r2SCAN+U predicts that Ca5MnO6 [C2/m] has a crystal density of 3.66 g/cm3 and a decomposition energy (negative if stable) of 16 meV per atom.
DFT-r2SCAN gives the (20-21) surface of LuNi5 [P6/mmm] a surface energy σ of 2.18 J m-2.
r2SCAN, static, by perturbation theory predicts that CdZn2S3 [Cmc21] has a powder average of the second-order non-linear coefficient d at zero frequency of 6.14 pm/V and a maximum static SHG coefficient for parallel polarizations of 12.28 pm/V.
r2SCAN+U gives Cu5V2O10 [P21/c] a V/N of 11.6 Å3/atom. When it is measured, the volume is 11.50 Å³/atom (diffraction).
DFT-r2SCAN gives IrGeAs [Pmn21] a K0 of 167 GPa.
r2SCAN+rVV10 gives a (100)-oriented surface of MgBeSn2P4 [I-4] a surface energy σ of 1.07 J m-2.
DFT-r2SCAN gives NbV2C [Cmmm] an E_form of -0.39 eV per atom.
r2SCAN+rVV10 gives ZrNbMo [P4/nmm] a calculated bandgap energy of 0.00 eV.
r2SCAN+rVV10 gives a (10-11)-oriented surface of KNaSO4 [P3m1] a surface energy σ of 0.50 J m-2.
HSE06+D3 predicts that ZrSnO3 [R-3] has an ω_max(Γ) in HSE06 without LO-TO splitting of 689 cm⁻¹, a strongest IR line intensity normalized to the sum of all IR intensities, calculated with HSE06 of 39 %, an IR intensity of the strongest mode (HSE06) of 2386 km/mol per formula unit and a volume-normalised total infrared band strength at the HSE06 level of 74.52 km/mol per Å³.
derived from AMSET without the carriers' screening of phonons (r2SCAN's bands fitted to HSE06's, with spin-orbit coupling), and from the phonons' Boltzmann equation (r2SCAN) predicts that Cd5OS4 [I-4m2] has a peak n-type ZT at 900 K with the lattice thermal conductivity scaled from 300 K of 0.192.
DFT-r2SCAN predicts that EuCO3 [Pnma] has a crystal density of 5.50 g/cm3, a decomposition energy (negative if stable) of -33 meV per atom and an energy of cohesion of 6.04 eV per atom.